First-principles data

[PET-OMat-S (machine-learned potential)] Ga-Al-Bi compound GaAl₂Bi₃ in P3m1: compression modulus = 37 GPa
[SevenNet-0 (machine-learned potential)] thortveitite-type scandium pyrogermanate in C2/m: average volume per atom = 12.9 Å³ per atom
[DFT-LDA] Fe-Ni compound Fe₃Ni₅ in P4/mmm, at 9 GPa: magnetic moment per atom = 1.30 μ_B/atom
[GGA-PBEsol] Sc2Rh4Cu2B in I4/mmm: average volume per atom = 13.4 Å³ per atom
[HSE] PbCd2Te3 in P3m1: D_calc = 5.773 g/cm³, mean NN distance = 2.887 Å, lattice parameter a = 4.659 Å, unit cell dimension c = 24.93 Å, mean first-shell distance at the Te site = 2.914 Å
[mBJ] C2Cl4N3P in Cmcm, +0.5% biaxial strain in the (001) plane: directional harmonic mean hole mass ⟨1/mh*⟩⁻¹ = 2.507 mₑ
[r²SCAN] MgS in P3m1: average electron effective mass = 0.28 mₑ
[HSE] uranium copper phosphide (UCu₂P₂) in P3̄m1, +1.5% biaxial strain in the (10-10) plane: electronic DOS in a window of about ±0.2 eV centered on the Fermi energy = 0.022 states/eV per atom, spin polarization near the Fermi level = 99.29 %, maximum local spin moment = 1.856 Bohr magnetons [experiment: unstrained UCu2P2 (P-3m1): ordered moment 2 μB (for U)]
[MACE-MPA-0 (machine-learned potential)] nickel manganese antimonide (Ni₅Mn₂Sb) in I4/mmm: Voigt–Reuss–Hill shear modulus = 61.41 GPa, polycrystalline Young's modulus (Hill) = 160.1 GPa, Poisson's ratio (Hill) = 0.304, longitudinal wave speed cL in a polycrystal = 4.992 km/s, transverse acoustic velocity vT in polycrystalline form = 2.650 km/s, Debye temperature from elastic constants = 380.3 K
[MACE-MPA-0+D3(BJ) (machine-learned potential)] cyclooctasulfur monoxide in Pca2₁: average volume per atom = 24.7 Å³ per atom [experiment: volume 23.66 Å³/atom (diffraction)]
[r²SCAN] vanadium chromium carbide (V₂Cr₂C₃) in C2/m, +1% biaxial strain in the (001) plane: distance from C to its farthest first-shell neighbor = 2.078 Å, strain perpendicular to the (001) plane = -0.506 %
[PBEsol+SOC] Zr in Fm-3m: electronic DOS in a window of about ±0.4 eV centered on the Fermi energy = 1.428 states/eV per atom